Simulation summary

[LDA] molybdenum diphosphide (space group C2/m), uniaxial strain ε = +2.4% along [001]: density of states within about 0.2 eV of the Fermi level = 0.213 states/eV per atom, energy relative to the unstrained cell = 8.119 meV/atom, uniaxial stress, positive in tension = 7.681 GPa
[LDA] La2AsBi (space group P4/mmm): density of states within about 0.2 eV of the Fermi level = 0.118 states/eV per atom
[PBEsol] Hf3PN (space group Cmcm): density of states within about 0.2 eV of the Fermi level = 0.304 states/eV per atom, shear modulus (Hill average) = 117.9 GPa, Young's modulus (Hill average) = 294.8 GPa, Poisson's ratio (Hill average) = 0.251, longitudinal speed of sound in a polycrystal = 5.257 km/s, transverse speed of sound in a polycrystal = 3.033 km/s
[PBEsol] Mn4N (space group Pm-3m) (remark: doubtful): density of states within about 0.2 eV of the Fermi level = 0.963 states/eV per atom, spin polarisation near the Fermi level = 59.19 %, largest spin moment on one atom = 3.048 μB, magnetocrystalline anisotropy (positive for an easy axis) = 0.000 meV/atom, magnetocrystalline anisotropy per volume (positive for an easy axis) = 0.000 MJ/m³, orbital moment of the most magnetic element = 0.022 μB; vs experiment: ordered moment 0.9 μB (for Mn, face-centre site); Mn4N (Pm-3m): magnetic anisotropy constant 0.16 MJ/m³ (uniaxial Ku, epitaxial (100) film on MgO(001), c/a 0.99, pulsed laser deposition film)
[r2SCAN] Nb3MoRu2 (space group P4/mmm), uniaxial strain ε = -0.75% along [001] (remark: doubtful: the k-mesh, or the interpolation on it, may be too coarse): density of states within about 0.2 eV of the Fermi level = 0.708 states/eV per atom
[HSE06] Mg2RuGa (space group P63/mmc): density of states within about 0.2 eV of the Fermi level = 0.348 states/eV per atom
[PBEsol] IrCoCu2Al6 (space group P3m1): density of states within about 0.2 eV of the Fermi level = 0.264 states/eV per atom
[LDA] NiAg2CuIn2 (space group P3m1), -3% (0001) biaxial strain: density of states within about 0.2 eV of the Fermi level = 0.298 states/eV per atom
[r²SCAN+rVV10] barium iron tantalate (space group P4/mmm), +1.6% (001) biaxial strain (remark: not the ground state): density of states within about 0.2 eV of the Fermi level = 0.128 states/eV per atom, spin polarisation near the Fermi level = -65.36 %, largest spin moment on one atom = 4.080 μB
[rMS-RPBEl] V2Pt3Zn (space group P4/mmm), +1.6% (110) biaxial strain: density of states within about 0.2 eV of the Fermi level = 0.561 states/eV per atom
[rev-vdW-DF2] ScSiSe3 (space group Cmc21), on the lattice of ScGeSe3: density of states within about 0.2 eV of the Fermi level = 0.233 states/eV per atom
[rev-vdW-DF2] Mg2Sc6O (space group Fm-3m), -4.5% (110) biaxial strain: density of states within about 0.2 eV of the Fermi level = 1.101 states/eV per atom
[rev-vdW-DF2] Ti3S4Te2 (space group P-3m1), -1.5% (0001) biaxial strain: density of states within about 0.2 eV of the Fermi level = 0.426 states/eV per atom, energy relative to the unstrained cell = 4.779 meV/atom, mean in-plane stress, positive in tension = -2.228 GPa
[PBEsol] W2Mo2CrN5 (space group P3m1), +1.5% uniaxial deformation along [0001], cell otherwise fixed: density of states within about 0.2 eV of the Fermi level = 0.636 states/eV per atom, energy relative to the unstrained cell = 4.916 meV/atom, uniaxial stress, positive in tension = 11.56 GPa
[PBEsol] B20-type manganese monogermanide, tetrahedral spin order: density of states within about 0.2 eV of the Fermi level = 1.013 states/eV per atom, largest spin moment on one atom = 1.161 μB, energy relative to the parallel start = 71.50 meV per Mn atom; vs experiment: MnGe (B20 cubic, P213): ordered moment 1.83 μB (for Mn, 10 K, neutron powder diffraction)
[HSE06] A15 Nb3Sn (space group Pm-3n), +0.8% uniaxial strain along [001]: density of states within about 0.2 eV of the Fermi level = 0.919 states/eV per atom, energy relative to the unstrained cell = -5.504 meV/atom, uniaxial stress, positive in tension = -1.560 GPa
[r2SCAN] In2Sn7 (space group P-31m), +0.5% (0001) biaxial strain: density of states within about 0.2 eV of the Fermi level = 0.427 states/eV per atom, mean in-plane stress, positive in tension = 0.514 GPa
[r2SCAN] BaCuZn3 (space group Pm-3m), in the unit cell of BaPtZn3: density of states within about 0.2 eV of the Fermi level = 0.579 states/eV per atom, shear modulus (Hill average) = 21.67 GPa, Young's modulus (Hill average) = 54.28 GPa, elastic constant C11 = 96.94 GPa, elastic constant C12 = 6.31 GPa, elastic constant C44 = 12.57 GPa
[HSE06] CaRuN3 (space group Cmcm), on the lattice of CaFeN3: density of states within about 0.2 eV of the Fermi level = 0.346 states/eV per atom
[LDA+SOC] MgTiCdGa (space group Pmmm), -0.5% biaxial strain in the (010) plane: density of states within about 0.2 eV of the Fermi level = 0.487 states/eV per atom, mean Fermi velocity = 4.161 10⁵ m/s
[r²SCAN-L] Ti4WC2N3 (space group R3m): density of states within about 0.2 eV of the Fermi level = 0.409 states/eV per atom
[WC] NiAs-type niobium(II) sulfide: density of states within about 0.2 eV of the Fermi level = 0.691 states/eV per atom, mean Fermi velocity = 5.258 10⁵ m/s
[LDA (VWN)] CuAl6 (space group C2/m), at 10 GPa: density of states within about 0.2 eV of the Fermi level = 0.319 states/eV per atom
[r2SCAN] TaCoCu4 (space group F-43m): density of states within about 0.2 eV of the Fermi level = 0.359 states/eV per atom